DFT results

LaMo6Te8 (space group R-3); DFT-r2SCAN; shear modulus 25 GPa; Young's modulus E 66 GPa
LiGdMg2Mo6O16 (space group P3m1); r2SCAN+U; V/N 12 A^3/atom
TaNb2Ga2C2 (space group P63/mmc), (0001) surface, slab: large; RPBE; CO adsorption energy (RPBE) -0.42 eV
LuScSb2 (space group P-3m1), (10-12) surface plane; r2SCAN+rVV10; electron work function 4.1 eV
Y3AuO6 (space group C2/m); DFT-HSE06; calculated direct gap E_g^dir 3.74 eV
Pd2HfSe2 (space group P-3m1); DFT-r2SCAN; ρ 8.83 g/cm^3; atomisation energy per atom 4.55 eV/atom; density of states at the Fermi level 0.285 per eV per atom
Ba2Ti13O22 (space group Cc); r2SCAN+U; V/N 12 A^3/atom; vs experimental value: Ba2Ti13O22 (Cmce): volume 11.20 Å³/atom (diffraction)
RaAgBiTe3 (space group Cmcm); r2SCAN+rVV10; V/N 34 A^3/atom